When Bi substituting for Ti (site 2 of 2) in SrPbTi2O6 [P4mm] (25% Bi) is calculated with DFT-PBE, the unit-cell parameter a is 3.914 Å, the c is 9.529 Å, the average distance from the impurity site to the 5 nearest atoms is 2.193 Å and the atomic volume change ΔΩ/Ω_0 is 15.59 %.
We ran PBE+D3(BJ) on HfSSe [P-3m1, trigonal] and found that its unit-cell parameter a is 3.664 Å, its c is 11.86 Å, its mass density is 6.976 g/cm3, its mean nearest-neighbor separation is 2.583 Å and its mean interlayer d-spacing is 5.929 Å. When HfSSe (P-3m1) is measured, a = 3.694 Å (CdI2 type).
When AlCu [C2/m] is calculated with DFT-PBE, the unit-cell parameter a is 8.809 Å, the b-axis length is 2.962 Å, the c is 4.336 Å, the mass density is 5.460 g/cm3, the mean nearest-neighbor separation is 2.570 Å and the lattice angle β of the conventional cell is 103.2 deg. Experiment gives AlCu (η, C2/m) a density of 5.31 g/cm³.
We ran PBE+D3(BJ) on Te-I (biaxially strained by +1% in the (0001) plane) and found that its unit-cell parameter a is 4.353 Å. Experimentally, unstrained Te (trigonal, P3121) has a = 4.457, c = 5.929 Å (300 K).
We ran DFT-PBEsol on a (001)-oriented film of Ta2NbSi6 (~13 Å thick ({0001} of the parent hexagonal lattice)) and found that its unit-cell parameter a is 4.765 Å, its b-axis length is 8.256 Å, its mean nearest-neighbor separation is 2.573 Å and its vertical distance between the top and bottom atoms is 11.10 Å.
When CoAuIn4 [R-3m, rhombohedral] is calculated with DFT-PBE, the unit-cell parameter a is 4.535 Å, the c is 22.51 Å, the mass density is 8.884 g/cm3, the mean nearest-neighbor separation is 2.691 Å and the shortest interatomic distance is 2.615 Å.
When HgZnSe2 [R3m, rhombohedral] (-1% biaxial strain in the (0001) plane ({111} of the parent cubic lattice)) is calculated with DFT-PBEsol, the unit-cell parameter a is 4.108 Å and the c is 20.73 Å.
We ran DFT-PBEsol on ScInAl2N4 [I-4] (under -1% of biaxial strain in the (001) plane) and found that its unit-cell parameter a is 4.640 Å and its c is 9.199 Å.
We ran r2SCAN+D3(BJ) on the point defect I_Se (site 1 of 3) in HfPtSe3Te [Pm, monoclinic] (with 8.33% iodine) and found that its unit-cell parameter a is 6.211 Å, its b-axis length is 3.791 Å, its c is 6.289 Å, its average distance from the impurity site to the 3 nearest atoms is 2.826 Å and its atomic volume change ΔΩ/Ω_0 is 2.176 %.
When TiNiGe [Pnma] is calculated with DFT (LDA), the unit-cell parameter a is 6.123 Å, the b-axis length is 3.676 Å, the c is 7.010 Å, the mass density is 7.544 g/cm3, the mean nearest-neighbor separation is 2.403 Å and the shortest interatomic distance is 2.321 Å. In the lab, TiNiGe (Pnma) shows a = 6.244, b = 3.747, c = 7.147 Å (powder, experimental cell quoted from ICSD 53862, on the paper's own axes) and a density of 7.11 g/cm³ (NiTiSi type, 293 K, X-ray density, X-ray diffraction).
When the point defect Se_Cl in ZrTiCl6 [P-31m, trigonal] (with 16.7% selenium) is calculated with PBE+D3(BJ), the unit-cell parameter a is 6.304 Å, the c is 6.016 Å, the average distance from the impurity site to the 2 nearest atoms is 2.490 Å and the atomic volume change ΔΩ/Ω_0 is 2.791 %.
We ran DFT-PBE on PtNiAl2 [Pmn2_1, orthorhombic] and found that its unit-cell parameter a is 4.147 Å, its b-axis length is 5.218 Å, its c is 5.213 Å, its mass density is 9.061 g/cm3, its mean nearest-neighbor separation is 2.513 Å and its shortest interatomic distance is 2.481 Å.
When N substituting for O (next to 2 Ru) in Sr2TiRuO6 [P4/mmm] (8.33% N) is calculated with DFT-PBE, the unit-cell parameter a is 5.615 Å, the c is 3.891 Å, the average distance from the impurity site to the 2 nearest atoms is 1.777 Å and the atomic volume change ΔΩ/Ω_0 is 0.285 %.
We ran DFT-PBEsol on the point defect Fe_Ga in GaAlN2 [Pmn2_1, orthorhombic] (substituted fraction x = 1/8) and found that its unit-cell parameter a is 3.147 Å, its b-axis length is 5.452 Å, its c is 5.092 Å, its average distance from the impurity site to the 4 nearest atoms is 1.954 Å and its atomic volume change ΔΩ/Ω_0 is 0.081 %.
We ran DFT-PBE on open-framework Si (Si24) [Cmcm, orthorhombic] and found that its unit-cell parameter a is 3.857 Å, its b-axis length is 10.76 Å and its c is 12.76 Å. When Si (Cmcm) is measured, a = 3.815, b = 10.684, c = 12.628 Å (single crystal, 100 K, single-crystal X-ray diffraction, on the paper's own axes).
We ran DFT-PBEsol on the point defect In_Pb in Sn2PbSi [Pmm2, orthorhombic] (with 25% indium) and found that its unit-cell parameter a is 4.303 Å, its b-axis length is 4.490 Å, its c is 6.501 Å, its average distance from the impurity site to the 4 nearest atoms is 2.699 Å and its atomic volume change ΔΩ/Ω_0 is -1.728 %.
When the point defect P_C (next to 3 Si and 1 Ta) in TaSiC2 [P3m1, trigonal] (with 12.5% phosphorus) is calculated with DFT-PBEsol, the unit-cell parameter a is 3.244 Å, the c is 5.629 Å, the average distance from the impurity site to the 4 nearest atoms is 2.272 Å and the atomic volume change ΔΩ/Ω_0 is 4.959 %.
We ran DFT-PBE on In substituting for Mg in BaMg2Bi2 [P-3m1] (under +1.5% of biaxial strain in the (0001) plane, 8.33% In) and found that its unit-cell parameter a is 4.993 Å, its c is 8.274 Å, its average distance from the impurity site to the 4 nearest atoms is 3.086 Å and its atomic volume change ΔΩ/Ω_0 is 0.155 %.
When ZrTiSe4 [P2/m, monoclinic] is calculated with PBE+D3(BJ), the unit-cell parameter a is 5.930 Å, the b-axis length is 3.613 Å and the c is 6.267 Å.
We ran DFT-PBEsol on Hf substituting for In in In2Al3P4As [Cm] (1 in 6) and found that its unit-cell parameter a is 6.941 Å, its b-axis length is 19.98 Å, its c is 4.006 Å, its average distance from the impurity site to the 4 nearest atoms is 2.522 Å and its atomic volume change ΔΩ/Ω_0 is -0.147 %.
We ran DFT (LDA) on Ga3PO7 [R3m, rhombohedral] and found that its unit-cell parameter a is 7.843 Å, its c is 6.702 Å, its mass density is 4.914 g/cm3, its mean nearest-neighbor separation is 1.705 Å and its average distance from Ga to its 5 nearest neighbors is 1.917 Å. When it is measured, a = 7.885, c = 6.727 Å (trigonal) and the density is 4.843 g/cm³ (trigonal, calculated from X-ray cell).
When Sr substituting for Tb in TbLaCo4 [F-43m] (1 in 4) is calculated with DFT-PBEsol, the unit-cell parameter a is 7.091 Å, the average distance from the impurity site to the 16 nearest atoms is 3.027 Å and the atomic volume change ΔΩ/Ω_0 is 1.861 %.
When FePt2Ni [P4/mmm, tetragonal] is calculated with DFT-PBE, the unit-cell parameter a is 3.865 Å and the c is 3.683 Å. When it is measured, a = 3.871, c = 3.635 Å (ferronickelplatinum).
We ran DFT-PBEsol on the point defect S_As in pyrite-type PtAs2 (with 12.5% sulfur) and found that its unit-cell parameter a is 5.980 Å, its average distance from the impurity site to the 4 nearest atoms is 2.470 Å and its atomic volume change ΔΩ/Ω_0 is -0.350 %.